Simulation summary

LaAuSn (space group F-43m, #216) / PBEsol / incompressibility 79 GPa
HgSe (space group C2/m, #12) / LDA / mean atomic volume 23 Å³ per atom [measured: HgSe (F-43m): volume 27.98 Å³/atom (diffraction)]
SrCa2NAs (space group P4/mmm, #123) / GAM / incompressibility 48 GPa
TiAl5 (space group Cm, #8) / PBEsol / average DOS within approximately ±0.2 eV of the Fermi level 0.515 states/eV per atom / unscreened plasma energy averaged over polarisation directions 5.303 eV / direction-averaged ρλ 11.41 10⁻¹⁶ Ω m²
RbAu (space group Fm-3m, #225) / LDA / mean atomic volume 37 Å³ per atom [measured: RbAu (Pm-3m): volume 34.41 Å³/atom (293 K, diffraction)]
MgCdHgSe3 (space group P-4m2) / PBEsol (remark: without LO-TO splitting) / highest Γ-point phonon frequency 303 cm⁻¹
Ti3Ir2Pt (space group P4/mmm, #123), biaxial ε_∥ = -1.2%, (001) plane / HSE06 / average DOS within approximately ±0.2 eV of the Fermi level 0.606 states/eV per atom / E_strain 5.217 meV/atom / average in-plane normal stress (+ tensile, − compressive) -5.000 GPa
rock-salt RaSe (space group Fm-3m) / PET-MAD-S 1.6+D3(BJ) (machine-learned potential) / mean atomic volume 40 Å³ per atom
ErFe2Si2 (space group I4/mmm), +2% biaxial strain in the (001) plane / SevenNet-l3i5 (machine-learned potential) / E_strain 9.018 meV/atom / average in-plane normal stress (+ tensile, − compressive) 4.989 GPa
ZrGeO4 (space group I4_1/amd, #141) / PBEsol / incompressibility 205 GPa [measured: ZrGeO4 (I41/a): bulk modulus 238 GPa (high-pressure angle-dispersive powder X-ray diffraction)]
GaN / PBE0 / calculated minimum vertical band gap 3.924 eV [measured: band gap 3.5 eV (hexagonal, 0 K)]
Cs2SiP2 (space group Ibam) / r2SCAN / lowest zone-center optical phonon frequency (negative if imaginary) 37.99 cm⁻¹ / mean electronic dielectric constant ε_∞ 5.096 / directionally averaged long-wavelength refractive index 2.257
ordered YW0.5Mo0.5 (space group P4mm, #99) / PBEsol / average DOS within approximately ±0.2 eV of the Fermi level 0.939 states/eV per atom / ⟨v_F⟩ 3.371 10⁵ m/s / G_VRH 42.49 GPa / E_VRH 108.9 GPa / elastic modulus C11 208.0 GPa / elastic modulus C12 48.31 GPa
Pt3Cu2 (space group R-3m, #166) / r2SCAN / mean atomic volume 14 Å³ per atom
Ruddlesden-Popper Sr2TiO4, strained +1.5% in shear between [100] and [001] / PBEsol / lowest zone-center optical phonon frequency (negative if imaginary) 112.7 cm⁻¹ / mean electronic dielectric constant ε_∞ 5.027 / directionally averaged long-wavelength refractive index 2.242 [measured: unstrained Sr2TiO4 (I4/mmm): electronic permittivity 4.5 (powder, infrared reflectivity fit)]
BaSrZnGe (space group Amm2, #38) / PET-OMat-S (machine-learned potential) / formation energy per atom -0.4 eV atom⁻¹
CaNi3Al2 (space group P6/mmm, #191) / HSE06 / mean atomic volume 15 Å³ per atom
ZnPbF6 (space group R-3, #148), uniaxially strained by +2% along [1-100] / HSE06 / lowest zone-center optical phonon frequency (negative if imaginary) 79.77 cm⁻¹
CsLaTi2O6 (space group C2/m, #12) / LMBJ (remark: doubtful) / effective mass of electrons 3.85 m_0
Sc2O (space group P4/nmm, #129) / TM / formation energy per atom -2.0 eV atom⁻¹
AlB4P3As2 (space group R3m), at 6 GPa / r2SCAN / mean atomic volume 14 Å³ per atom
Y2PtAu (space group P4/mmm, #123) / WC (remark: doubtful) / average DOS within approximately ±0.2 eV of the Fermi level 0.723 states/eV per atom / ⟨v_F⟩ 5.211 10⁵ m/s
ScCo2BSi (space group I4mm, #107) / PBEsol / electrical resistivity at 300 K 10 μΩ-cm
W2IrNi (space group Pmm2, #25), uniaxially strained by -1.5% along [100] / PBEsol / mean atomic volume 14 Å³ per atom
CaO, strained +1.5% in shear between [110] and [001] / optB86b-vdW / calculated minimum vertical band gap 3.979 eV [measured: unstrained CaO (Fm-3m): smallest direct gap 7.08 eV (assigned to Γ though others put the least direct gap at X, at an unstated temperature)]
Sr4SnS5 (space group I4/mmm) / PBEsol / elastic modulus C13 18.55 GPa / elastic modulus C33 125.7 GPa / elastic modulus C44 21.51 GPa / Poisson's ratio from the Hill-averaged bulk and shear moduli 0.252 / polycrystalline longitudinal sound velocity 4.948 km s⁻¹ / S-wave velocity of the polycrystalline material 2.850 km s⁻¹
NbMoPd (space group P4/nmm, #129), biaxial ε_∥ = -2%, (001) plane / PBEsol / mean atomic volume 16 Å³ per atom
BeZn4Se4Te (space group Imm2) / HSE06 / calculated electronic band gap 2.3 eV
YTiBr2Cl4 (space group P1) / PET-OMat-S+D3(BJ) (machine-learned potential) / mean atomic volume 28 Å³ per atom
TiS (space group Cmcm, #63) / MACE-MPA-0 (machine-learned potential) / formation energy per atom -1.5 eV atom⁻¹ [measured: TiS (P63/mmc): formation enthalpy -269.8 kJ/mol (thermochemical tables of Kubaschewski et al.)]
NaHgBiF6 (space group P3, #143) / r2SCAN / effective mass of electrons 2.29 m_0
NSe2O (space group P-1, #2), at 1 gigapascals / Hartree-Fock / calculated electronic band gap 7.2 eV